Computed values

compound  space group  system  method  result  lab value
CdF<sub>2</sub>  P3<sub>1</sub>21  -  PBEsol+D3(BJ)  E − E(P6222) -269.9 meV atom⁻¹  -
SnGeTe<sub>2</sub>  R-3m  +1.2% biaxial strain in the (0001) plane  PBE0  calculated band-gap energy 0.99 eV  -
LaLuAl<sub>2</sub>O<sub>6</sub>  I-42m  +2% uniaxial strain along [110]  r2SCAN0+D4  calculated E<sub>g</sub> (direct) 6.511 eV  -
CaF<sub>2</sub>  Fm-3m  -1% biaxial strain in the (111) plane  r2SCAN meta-GGA  lowest zone-center optical phonon frequency (negative if imaginary) 255.7 1/cm; direction-averaged optical dielectric constant 2.199  unstrained CaF2 (fluorite, Fm-3m): electronic permittivity = 2.05 (300 K, FT-IR reflectivity and transmittance with Lorentz fit)
CaCO<sub>3</sub>  Pnma  -  DFT (PBE)  unit-cell parameter a 6.668 Å; b 8.506 Å; unit-cell edge length c 4.535 Å; theoretical density 2.585 g cm⁻³; average nearest-neighbor distance ⟨d<sub>NN</sub>⟩ 1.512 Å  a = 4.95 Å (oP20, on the paper's own axes), density = 2.93 g/cm³ (aragonite, mineral specific gravity)
Hg2AsCl  R3m  -  r2SCAN+rVV10  DOS within ~0.2 eV of E<sub>F</sub> 0.149 states/eV per atom  -
YLuSc<sub>8</sub>Ga<sub>2</sub>N<sub>12</sub>  C2/m  -  PET-OMat-S (machine-learned potential)  lowest zone-center optical phonon frequency (negative if imaginary) -150.2 1/cm  -
Ni3Cu3Sn2  R3m  -  MACE-MPA-0 (machine-learned potential)  ΔE<sub>f</sub> -0.04 eV per atom  -
SnGeS<sub>2</sub>  Cc  -  vdW-DF-C09  reciprocal of the direction-averaged inverse hole effective mass 0.326 m0; energy relative to the ordered Pmn21 structure -1.492 meV atom⁻¹  -
CdHgCl<sub>4</sub>  C2/m  -  PBEsol0  calculated E<sub>g</sub> (direct) 4.165 eV  -
HfTi<sub>2</sub>TaO<sub>8</sub>  Imm2  -  DFT (PBEsol)  ΔE<sub>f</sub> -3.17 eV per atom  -
face-centered cubic Au  -  -  DFT (PBEsol)  bulk modulus B<sub>0</sub> 177 GPa  bulk modulus = 166 GPa (approximate)